First-principles data

According to r2SCAN, a nanosheet of SSn (biaxially strained in plane by +1.5%) (remark: doubtful: it relaxed to a cell whose proportions differ from the given one's by over 8%; without LO-TO splitting) has a highest Γ-point phonon frequency of 318 cm^-1.

At the PBE level, O6Pb2SnZr in I4/m shows an E_f of -1.88 eV atom⁻¹.

According to PBE, a sheet of RuPd4AlI2 (+2% biaxial strain in its plane) has an average DOS within approximately ±0.2 eV of the Fermi level of 0.944 states/eV per atom, a strain energy per atom of 5.822 meV per atom and an average in-plane stress σ_2D (+ tensile, − compressive) of 1.996 N/m.

According to WC, HfPtSi2 in Pmn21 has an average DOS within approximately ±0.2 eV of the Fermi level of 0.289 states/eV per atom.

At the LDA level, a nanosheet of GeSnTe2 shows an E_vac − E_CBM of 4.04 eV.

At the WC level, Rb2O6BrCl in Cm shows a calculated E_g^dir of 3.876 eV.

According to PBE+U, AsCr3O7 in R3m has a unit-cell edge length a of 8.191 angstrom and a lattice constant c of 7.188 angstrom.

According to PBE+D2, RuCoNi2 in R-3m has a magnetization M of 0.67 μB/atom.

According to PBEsol, Fe3MnNi2Pt2 in Pmmm has an atomic volume of 12.4 Å³/atom.

At the PBEsol level, NSr2 in R-3m shows a frequency of the lowest Γ-point optical mode (negative values denote imaginary frequencies) of 100.9 cm^-1.

According to AM05, Hf3N2Zr in Amm2 (under 5 GPa pressure) has an atomic volume of 14.9 Å³/atom.

At the LDA level, GaGeLa in I-4m2 shows an average DOS within approximately ±0.2 eV of the Fermi level of 0.338 states/eV per atom.

At the r2SCAN level, TaRu3 in Pm-3m (+1.5% uniaxial strain along [110]) shows a volumetric mass density of 13.71 g/cm3 and a longest Ru bond length in the first coordination shell of 2.783 angstrom.

According to LDA, IrO4Ta in P21/c has a calculated band gap E_g of 0.21 eV.

According to SevenNet-l3i5+D3(BJ) (machine-learned potential), HfO6Sr2Ti in P4/mmm has an atomic volume of 13.0 Å³/atom.

At the rev-vdW-DF2 level, MoTe4W in P-6m2 shows a unit-cell edge length a of 3.535 angstrom, a lattice constant c of 14.09 angstrom, a volumetric mass density of 8.606 g/cm3, a mean nearest-neighbour distance of 2.734 angstrom, a smallest first-neighbour distance of molybdenum of 2.731 angstrom and a longest Mo bond length in the first coordination shell of 2.731 angstrom.

According to r2SCAN+D3(BJ), AlPO4 in I-42m has an atomic volume of 11.7 Å³/atom. As measured, AlPO4 (P3121) has a volume of 12.86 Å³/atom (diffraction).

According to PBEsol, BrCl2Cs3INa in P4/mmm has an average electron effective mass of 0.45 m_e.

According to PBEsol, hexagonal CdTe has an average electron effective mass of 0.06 m_e. In experiments on CdTe (zincblende, F-43m), the electron mass is 0.11 m_e (300 K).

At the r2SCAN level, Ge3N8Sn3 in Cc (remark: doubtful) shows a hole eff. mass (directional harmonic avg.) of 1.597 m_e.

According to HSE06, a nanosheet of S4SeTe3Ti4 (remark: doubtful) has a valence band maximum below the vacuum level of 4.70 eV.

According to PBEsol, AgCa2Sn in Amm2 has an atomic volume of 26.8 Å³/atom.

At the PBE level, FeO6Pb2Ta in Fm-3m (remark: doubtful: it includes the strain energy of another functional's geometry) shows an E_f of -1.89 eV atom⁻¹.

At the r2SCAN level, fluorite-type CoSi2 in Fm-3m (-1% (001) biaxial strain) shows an average DOS within approximately ±0.2 eV of the Fermi level of 0.318 states/eV per atom and a ⟨v_F⟩ of 7.967 10⁵ m/s.